First-principles data

r²SCAN run on Ge2Y2Te5 [P-3m1] finished: theoretical lowest direct band-gap energy E_dir = 1.030 eV
PBE+D3(BJ) run on InPS2Te2 [C2], under biaxial strain of -2% in the (001) plane finished: cell volume per atom = 28.6 Å³ per atom
GGA-PBE run on ZrWO5 [I4mm] finished: crystal density = 4.227 g/cm³, mean nearest-neighbor separation = 1.884 angstrom, unit-cell parameter a = 5.345 angstrom, lattice constant c = 9.762 angstrom, mean distance between the zirconium site and the 5 closest atoms = 2.037 angstrom
GGA-PBEsol run on BiAlO3 [Imma] finished: cell volume per atom = 10.7 Å³ per atom
GGA-PBEsol run on AgInW2O8 [P2/c], under biaxial strain of -1.6% in the (001) plane finished: cell volume per atom = 12.2 Å³ per atom; vs measured: unstrained AgInW2O8 (P2/c): volume 12.95 Å³/atom (diffraction)
GGA-PBE run on GaAl2N3 [Immm] finished: direction-averaged hole mass m_h (harmonic mean) = 0.724 m0
GGA-PBE run on NbSe2, 2D form finished: lowest zone-centre optic mode frequency (negative when imaginary) = 124.4 cm-1
GGA-PBEsol run on HfVN2F2 [Pm] finished: density of states within about 0.2 eV of the Fermi energy = 0.425 states/eV per atom, spin polarisation of the electronic states near the Fermi level = 99.92 %, highest spin magnetic moment among all atomic sites = 0.765 Bohr magnetons
r²SCAN run on TiN [P-6m2] finished: net spin moment = 0.37 Bohr magnetons per atom
HSE06@PBE run on erniggliite (Tl2As2SnS6) finished: theoretical energy gap = 1.67 eV; vs measured: band gap 1.68 eV (powder, diffuse reflectance)
r²SCAN run on MgSnGe2N4 [Cm], at 10 GPa finished: electron effective mass m* = 0.61 m0
MACE-MPA-0 (machine-learned potential) run on rock-salt YN finished: Hill shear modulus = 120.8 GPa, Young's modulus (Voigt–Reuss–Hill average) = 288.7 GPa, second-order elastic constant C11 = 306.7 GPa, second-order elastic constant C12 = 83.54 GPa, second-order elastic constant C44 = 127.3 GPa
CHGNet 0.3.0 (machine-learned potential) run on NaMgBO3 [C2/c], under uniaxial strain of +0.5% in the [100] direction finished: cell volume per atom = 10.4 Å³ per atom; vs measured: unstrained NaMgBO3 (C2/c): volume 10.02 Å³/atom (295 K, diffraction)
GGA-PBE run on AgSn [Pm-3m] (remark: doubtful: it includes the strain energy of another functional's geometry) finished: ΔE (vs. P3m1 phase) = 0.64 meV per atom
r²SCAN run on InGaAlP3 [P3m1] finished: heat of formation = -0.51 eV per atom
LDA run on SiGe7 [P3m1], under uniaxial strain of -1.5% in the [0001] direction finished: ΔE vs. the undeformed cell = 2.465 meV per atom, uniaxial normal stress (compression negative) = -2.369 GPa